compound & symmetry & system & lab value & method & remark & result \\
\hline
BiCuTeSe & Pmc2$_1$, orthorhombic & - & - & PBE & - & average volume per atom 29 A^3/atom \\
Nb$_2$FeLiO$_6$ & Pmm2, orthorhombic & P = 8 GPa & - & r2SCAN & - & DOS within ~0.2 eV of E$_F$ 0.200 states/eV per atom; spin polarization around the Fermi energy -71.22 %; highest spin magnetic moment among all atomic sites 3.383 μB \\
ordered Hg$_{0.5}$Zn$_{0.5}$S & P3m1, trigonal & -0.8% biaxial strain parallel to (0001) & - & PBE0@PBE & - & computed E$_g$ (direct) 1.920 eV \\
FeCuOTe & P4/nmm, tetragonal & -1.2% biaxial strain parallel to (001) & - & rev-vdW-DF2 & - & total magnetic moment per atom 0.8 Bohr magnetons per atom \\
L21 SnNi$_2$Mn & - & uniaxial [110] strain of +2%, laterally clamped & unstrained SnNi2Mn (L2_1 Heusler, Fm-3m): saturation moment per atom 1.05 μB & PBEsol & - & total magnetic moment per atom 1.0 Bohr magnetons per atom \\
ZrHf$_2$S$_2$Se$_4$ & - & 2D sheet, uniaxial strain of +0.75% in the sheet plane, transverse to the shortest primitive vector & - & LDA & doubtful & ionization potential (IP) 5.9 eV \\
Nb3TiO8 & P2/m & +1.5% uniaxial strain along [001] & - & LDA & - & computed band gap E$_g$ 0.0 eV \\
B2 AlPt & - & - & - & PBE & - & K$_0$ 185 GPa \\
CdSnO$_2$ & P4mm, tetragonal & - & - & PBE+D3(BJ) & - & cell length a 3.967 Å; unit-cell edge length c 4.327 Å; volumetric mass density 6.418 g/cm³; average nearest-neighbor distance ⟨d$_{NN}$⟩ 2.220 Å; shortest O–neighbor distance in the first coordination shell 2.213 Å; longest center-to-vertex distance in the O coordination polyhedron 2.243 Å \\
LuOI & P4/nmm & +2% biaxial strain in the (001) plane, other dimensions held & - & TASK & - & computed band gap E$_g$ 5.0 eV \\
CuFeCl4 & - & sheet & - & PBEsol & - & total magnetic moment per atom 0.8 Bohr magnetons per atom \\
TiNi$_4$SiO$_8$ & F$\bar{4}$3m, cubic & - & - & PBE & - & highest spin magnetic moment among all atomic sites 1.541 μB \\
CrSr$_3$N$_3$ & P6$_3$/m, hexagonal & uniaxial [1$\bar{1}$00] strain of +3%, laterally clamped & - & PBE & - & DOS within ~0.4 eV of E$_F$ 0.261 states/eV per atom; strain-induced change in total energy 3.216 meV/atom; tension-positive uniaxial stress 1.710 GPa \\
NbCr$_4$N$_5$ & Immm, orthorhombic & - & - & r2SCAN+rVV10 & - & total magnetic moment per atom 1.1 Bohr magnetons per atom \\
Na2MgSe2 & Ibam & +1.2% uniaxial strain along [001] & - & LDA & - & strain-induced change in total energy 0.374 meV/atom; tension-positive uniaxial stress 0.411 GPa \\
GaCuAsCl & - & 2D sheet & - & LDA & - & average nearest-neighbor distance ⟨d$_{NN}$⟩ 2.379 Å; vertical height h between the lowest and highest atoms 3.518 Å; cell length a 3.966 Å; mean bond length between the Ga site and its 7 nearest neighbours 2.819 Å \\
Ca3ZrCAs2 & P-6m2 & - & - & PBEsol & - & DOS within ~0.2 eV of E$_F$ 0.432 states/eV per atom \\
B2 HgLu & - & - & a = 3.607 Å (CsCl type, 298 K) & PBEsol & - & volumetric mass density 13.44 g/cm³; average nearest-neighbor distance ⟨d$_{NN}$⟩ 3.112 Å; cell length a 3.593 Å; mean bond length between the Lu site and its 8 nearest neighbours 3.112 Å \\
PdCoSi$_2$ & P2$_1$, monoclinic & - & - & r2SCAN & - & density of states at the Fermi energy 0.420 states/eV per atom \\
MgCdZnO3 & P3m1 & -3% biaxial strain in the (0001) plane & - & PBEsol & - & cell length a 3.006 Å; unit-cell edge length c 7.879 Å; volumetric mass density 6.735 g/cm³; average nearest-neighbor distance ⟨d$_{NN}$⟩ 2.137 Å; shortest Mg–neighbor distance in the first coordination shell 2.086 Å; longest center-to-vertex distance in the Mg coordination polyhedron 2.102 Å \\
ZrTiNb2N4 & R3m & - & - & optB86b-vdW & doubtful: it includes the strain energy of another functional's geometry & E$_f$ -1.6 eV/atom \\
Co$_2$CuO$_4$ & Fd$\bar{3}$m, cubic & - & - & PBE & - & E$_f$ -1.0 eV/atom \\
ordered In$_{0.5}$Ga$_{0.25}$Al$_{0.25}$N & Pm, monoclinic & - & - & LDA & - & average electron effective mass 0.11 mₑ \\
BiAlSr$_2$O$_6$ & P4/mmm, tetragonal & - & - & r2SCAN & doubtful & DOS within ~0.2 eV of E$_F$ 0.040 states/eV per atom \\
CdAu$_2$Pt$_4$Li & Pmmm, orthorhombic & +1.2% biaxial strain parallel to (001) & - & PBE & - & DOS within ~0.2 eV of E$_F$ 0.488 states/eV per atom; strain-induced change in total energy 2.454 meV/atom; average in-plane normal stress (+ tensile, − compressive) 1.963 GPa \\
SnCu$_2$Ag & P$\bar{6}$m2, hexagonal & -0.8% biaxial strain parallel to (0001) & - & r2SCAN & - & average volume per atom 18 A^3/atom \\
PdInAl & F-43m & - & - & PBE & - & volumetric mass density 6.837 g/cm³; average nearest-neighbor distance ⟨d$_{NN}$⟩ 2.695 Å; cell length a 6.224 Å; mean bond length between the Pd site and its 8 nearest neighbours 2.695 Å \\
defect chalcopyrite In$_2$CdTe$_4$ & - & uniaxial [001] strain of +1.6%, laterally clamped & - & PBEsol & - & harmonic average of the effective mass of holes over crystal directions 0.172 mₑ; strain-induced change in total energy 1.065 meV/atom; tension-positive uniaxial stress 0.611 GPa \\
D03 GaFe$_3$ & - & FM spin arrangement & GaFe3 (Fm-3m): ordered moment 2.5 μB (for Fe) & vdW-DF-cx & - & DOS within ~0.4 eV of E$_F$ 0.941 states/eV per atom; spin polarization around the Fermi energy -28.46 %; highest spin magnetic moment among all atomic sites 2.348 μB \\
RhBiO$_2$S & P4mm, tetragonal & - & - & MACE-MPA-0 (machine-learned potential) & without LO-TO splitting & highest-frequency Γ mode without LO–TO splitting 418 cm^-1 \\
ordered ScIn$_{0.5}$Ga$_{0.5}$O$_3$ & R3, rhombohedral & uniaxial [11$\bar{2}$0] strain of -2.25% & - & MACE-MPA-0 (machine-learned potential) & - & average volume per atom 12 A^3/atom \\
ordered W$_{0.5}$Mo$_{0.5}$S$_2$ & P$\bar{6}$m2, hexagonal & uniaxial [11$\bar{2}$0] strain of +1% & - & PBE+D3(BJ) & without LO-TO splitting & highest-frequency Γ mode without LO–TO splitting 465 cm^-1 \\